{"formula": "In4 S1 Se3", "sg": "P3m1", "xc": "PBE+D3(BJ)", "mean atomic volume [Å³ per atom]": 28.7}
{"formula": "Ag2 Ba1 Se2", "sg": "I4/mmm", "xc": "DFT (PBE)", "formation energy per atom [eV atom⁻¹]": -0.86}
{"formula": "Al1 As2 Ga3 P2", "sg": "P3m1", "xc": "DFT (PBE)", "D_calc [g cm⁻³]": 4.183, "avg. NN distance rNN [Å]": 2.414, "lattice parameter a [Å]": 3.965, "cell length c [Å]": 13.06, "avg. NN distance at the P site (4 neighbors) [Å]": 2.411}
{"formula": "wurtzite gallium mononitride", "sg": "P6_3mc", "case": "uniaxial [0001] strain of +1%", "measured": "unstrained GaN (P63mc): volume 11.52 Å³/atom (diffraction)", "xc": "PET-OMAD-S (machine-learned potential)", "mean atomic volume [Å³ per atom]": 11.5}